Computed values

r²SCAN predicts that rock-salt HfN in Fm-3m has a bulk modulus K of 292 GPa. Experiment gives HfN (Fm-3m) a bulk modulus of 260 GPa.
GFN1-xTB (tight binding) gives hcp elemental rhodium in P6_3/mmc (remark: without LO-TO splitting) a highest-frequency Γ mode without LO–TO splitting of 180 cm-1.
PET-MAD-S 1.6 (machine-learned potential) gives HfTiTe4 in Pc a V/N of 27.7 Å^3/atom.
MACE-MPA-0 (machine-learned potential) gives GaGeS4Sb in I-4m2 (remark: without LO-TO splitting) a highest-frequency Γ mode without LO–TO splitting of 268 cm-1.
HSE06@PBE predicts that B8 baria (-2.4% uniaxial strain along [1-100]) has a computed smallest valence-to-conduction band gap at the same k-point of 3.948 eV. When unstrained BaO (NaCl type, Fm-3m) is measured, the smallest direct gap is 3.98 eV (single crystal, 2 K, direct gap at X point).
PBE0 gives KIn2Cl3 in Immm a computed band gap of 3.34 eV.
LDA gives tetragonal strontium titanium trioxide in I4/mcm a computed smallest valence-to-conduction band gap at the same k-point of 1.927 eV. Measurements on SrTiO3 (I4/mcm) find a band gap of 3.26 eV (perovskite, single crystal, 3 K, optical absorption).
PBEsol gives AgTaO3 (silver tantalate) in R-3c (remark: without LO-TO splitting) a highest-frequency Γ mode without LO–TO splitting of 903 cm-1.
LDA gives InSbTeSe in Ima2 (on the lattice of InGaTeSe) a density of states within about 0.2 eV of the Fermi energy of 0.455 states/eV per atom.
PBE+U gives Ag2Al7Gd3 in R-3m a ΔEf of -0.45 eV/atom.
PET-OMat-S (machine-learned potential) gives CN2NiTi2 in P3m1 a ΔEf of -0.78 eV/atom.
r2SCAN+rVV10 predicts that Cs2O (dicesium oxide) in Pnnm (remark: doubtful: it includes the strain energy of another functional's geometry) has a ΔEf of -1.15 eV/atom. In experiments on Cs2O (R-3m), the formation enthalpy is -82.2 kcal/mol.
PBE predicts that MgO (magnesium monoxide) (+4.5% biaxial strain in the (111) plane, other dimensions held) has a strain-induced change in total energy of 42.90 meV atom⁻¹ and an average of the two in-plane principal stresses (tension taken as positive) of 14.46 GPa.
r²SCAN gives Th2SbN2 in I4/mmm (-3% biaxial strain in the (001) plane, other dimensions held) an average distance from each atom to its closest neighbor of 2.560 Å, a minimum first-shell distance around Sb of 3.591 Å and a distance from Sb to its farthest first-shell neighbor of 3.991 Å.
PW91 predicts that Mg5Pb in R32 (remark: doubtful) has a density of states within about 0.2 eV of the Fermi energy of 0.477 states/eV per atom.
r²SCAN gives S3TaTl in Pnma a unit cell dimension a of 9.322 Å, a unit-cell edge length b of 3.524 Å, a cell parameter along the c axis of 14.46 Å, a calculated density of 6.732 g cm⁻³, an average distance from each atom to its closest neighbor of 2.511 Å and a minimum first-shell distance around S of 2.241 Å. Experiment gives it a = 9.228, b = 3.503, c = 14.209 Å (diffraction, on the paper's own axes).
PW91 predicts that NbO5Ta in I4mm (remark: doubtful: it includes the strain energy of another functional's geometry) has a ΔEf of -2.70 eV/atom.
PBE predicts that S4SnTi in I-4m2 (at 1.5 GPa) has a ΔV/V of -2.523 %.
r²SCAN gives C2MoTa2Ti in P3m1 a ΔEf of -0.61 eV/atom.
r²SCAN gives NaBaVO4 (sodium barium orthovanadate) in P3m1 a computed lowest unoccupied minus highest occupied band energy on the Brillouin-zone sampling grid (can exceed the band gap, 0 if smaller than 0.1 eV) of 3.80 eV.
r²SCAN predicts that NiSi2 in Fm-3m (-3% uniaxial strain along [001], other dimensions held) (remark: without LO-TO splitting) has a highest-frequency Γ mode without LO–TO splitting of 380 cm-1.
rev-vdW-DF2 gives Co2Mo in Fd-3m a magnetization M of 0.35 μB/atom.
PBE+D3(BJ) gives WMo3S8 in Imm2 (-1% biaxial strain in the (010) plane) a hole conductivity effective mass (directional harmonic mean) of 0.737 m_0, a strain-induced change in total energy of 3.417 meV atom⁻¹ and an average of the two in-plane principal stresses (tension taken as positive) of -2.990 GPa.
LAK predicts that Co2Al5 in P63/mmc (+3% biaxial strain in the (0001) plane) has a density of states within about 0.4 eV of the Fermi energy of 0.289 states/eV per atom.
LDA gives a two-dimensional (2D) nanosheet of InNbS3 (+1.5% biaxial strain in its plane) a strain-induced change in total energy of 3.221 meV atom⁻¹ and a mean in-plane 2D stress (positive = tensile) of 1.602 N/m.
rev-vdW-DF2 gives Ga3Al3N4Sb2 in P3m1 (on the lattice of In3Al3N4Sb2) an average distance from each atom to its closest neighbor of 2.173 Å and an average distance from the Ga site to its first coordination shell of 2.678 Å.
PBEsol gives GaMn6Sn in P-6m2 (+0.8% uniaxial strain along [0001]) an average lateral strain of -0.144 %.
PBE gives GeRu in Pm-3m a calculated density of 10.31 g cm⁻³, an average distance from each atom to its closest neighbor of 2.629 Å, a unit cell dimension a of 3.035 Å and a mean distance between the germanium site and the 8 closest atoms of 2.629 Å.
PBEsol gives Mo3NiRu6 in P3m1 (+0.5% uniaxial strain along [1-100]) a density of states within about 0.2 eV of the Fermi energy of 1.062 states/eV per atom, a strain-induced change in total energy of 0.239 meV atom⁻¹ and a uniaxial stress (tension positive) of 1.347 GPa.
PBE gives Cd3PbS2Se2 in Pm a calculated density of 5.247 g cm⁻³, an average distance from each atom to its closest neighbor of 2.625 Å, a unit cell dimension a of 7.120 Å, a unit-cell edge length b of 4.370 Å, a cell parameter along the c axis of 7.802 Å and a β (conventional cell) of 92.12 deg.
PBE gives BaS2Zr in R-3m (+2.25% uniaxial strain along [1-100], other dimensions held) a density of states within about 0.2 eV of the Fermi energy of 0.524 states/eV per atom, an average band velocity magnitude at EF of 3.663 10⁵ m/s, a strain-induced change in total energy of 3.808 meV atom⁻¹ and a uniaxial stress (tension positive) of 2.465 GPa.
PBEsol gives CaCd2O4Zn in Amm2 an electron band mass of 0.14 m_0.